When alpha-Sn [Fd$\bar{3}$m] is calculated with rev-vdW-DF2, the volume is 37 Å³ per atom. Measurements on it find a volume of 34.19 Å³/atom (diffraction).
We ran PBEsol on hexagonal In$_{4}$O$_{4}$SeS [P$\bar{6}$m2] and found that its volume is 15 Å³ per atom.
We ran PET-OMat-S (machine-learned potential) on rhombohedral InGaCuO$_{4}$ [R3m] (-1.5% uniaxial strain along [11-20]) and found that its volume is 12 Å³ per atom.
When monoclinic TaNbO$_{5}$ [C2/m] (at 2 GPa) is calculated with PBEsol, the volume is 14 Å³ per atom.
When LiNbO3-type InFeO$_{3}$ (+1% biaxial strain in the (11-20) plane) is calculated with SevenNet-l3i5 (machine-learned potential) (remark: not the ground state), the volume is 12 Å³ per atom. Measurements on unstrained InFeO3 (P63/mmc) find a volume of 11.67 Å³/atom (296 K, diffraction).
We ran rigid-ion Morse (force field) on BaTiO3 [C2221] (+1.5% uniaxial strain along [001]) (remark: doubtful) and found that its volume is 13 Å³ per atom. As measured, unstrained BaTiO3 (R3m) has a volume of 12.84 Å³/atom (diffraction).
When orthorhombic YScSb$_{4}$ [Amm2] is calculated with PET-OMat-S (machine-learned potential), the volume is 26 Å³ per atom.
When monoclinic PtNi$_{3}$Si$_{4}$ [Pm] (+0.75% biaxial strain in the (001) plane) is calculated with GFN1-xTB (tight binding) (remark: doubtful: it relaxed to a cell whose proportions differ from the given one's by over 8%), the volume is 15 Å³ per atom.